[DFT-r2SCAN] Li-Sn compound Li7Sn2 in Cmmm: formation energy = -0.41 eV per atom [observed: formation enthalpy = -360.9 kJ/mol (powder, calorimetry)]
[DFT-r2SCAN] Mo2Re in I4/mmm: formation energy = 0.04 eV per atom
[DFT-r2SCAN] Nb3SbS6 in P-62m: formation energy = -1.01 eV per atom
[r2SCAN+rVV10] InSnF5 (indium tin fluoride) in P4: formation energy = -2.63 eV per atom
[r2SCAN+rVV10] lutetium sesquitelluride in Fddd: formation energy = -1.55 eV per atom
[DFT-r2SCAN] LiSr2PdH6 (lithium strontium palladium hydride) in P4/mmm: formation energy = -0.56 eV per atom
[r2SCAN+rVV10] RhNbTe2 (rhodium niobium telluride) in Cmce: formation energy = -0.49 eV per atom
[r2SCAN+rVV10] KCu2TaS4 (potassium copper tantalum sulfide) in Ama2: formation energy = -0.98 eV per atom
[r2SCAN+rVV10] Li2Mg2O(O2)2 in P-3m1: formation energy = -1.88 eV per atom
[r2SCAN+rVV10] Ba2Ge3Te in Cmcm: formation energy = -0.96 eV per atom
[DFT-r2SCAN] TaNiPt in I4mm: formation energy = -0.58 eV per atom
[r2SCAN+rVV10] LiSc2AuSn2 in P-4m2: formation energy = -0.61 eV per atom